DFT results

When a sheet of V₂O₅ (uniaxial strain εxx = -1.5%, x ∥ shortest lattice vector) is calculated with HSE, the calculated minimum direct band gap is 3.975 eV.
When a sheet of TaVNb₂S₈ (biaxial strain ε∥ = +1.2%) is calculated with GGA-PBE (remark: doubtful), the spin polarization near EF is 32.84 %.
We ran DFT-LDA on a sheet of In₂S₃ (keeping the Sb₂S₃ lattice) and found that its calculated band gap is 1.56 eV.
When Ir2PtPdSi4 (space group Pm) is calculated with PET-MAD-S 1.6 (machine-learned potential), the cell volume per atom is 14.5 Å^3/atom.
We ran GGA-PBE on NaY₂ScS₄ (space group C2/m, No. 12) (uniaxially strained by -3% along [010]) and found that its cell volume per atom is 20.3 Å^3/atom.
We ran PBE+U on Ba₂NiTeO₆ (space group R3̄m, No. 166) and found that its lattice parameter a is 5.863 angstrom and its unit-cell parameter c is 28.95 angstrom. When it is measured, a = 5.797, c = 28.595 Å (diffraction).
When Li₂SrTa₂Te₇ (space group I4/mmm, No. 139) is calculated with GGA-PBE, the D(E) averaged from about 0.4 eV below to about 0.4 eV above EF is 0.451 states/eV per atom.
When WTeO6 (space group P4mm) is calculated with GGA-PBEsol, the ΔEf is -1.51 eV atom⁻¹.
We ran r²SCAN on MgAg2 (space group Immm) (-2.25% uniaxial strain along [001]) (remark: without LO-TO splitting) and found that its highest optical phonon frequency at Γ is 227 cm⁻¹.
When ordered Mg₀.₅Zn₀.₅O (space group P3m1, No. 156) ((112̄0) plane strained biaxially by +1%) is calculated with MACE-MPA-0 (machine-learned potential), the frequency of the lowest Γ-point optical mode (negative values denote imaginary frequencies) is 126.3 cm⁻¹.
We ran WC on FeZn₁₃ (space group C2/m, No. 12) (shear strain of +3% between the [100] and [010] directions) and found that its D(E) averaged from about 0.4 eV below to about 0.4 eV above EF is 0.298 states/eV per atom.
When BiAlO₃ (space group I4/mcm, No. 140) is calculated with r²SCAN, the me* is 0.24 m0.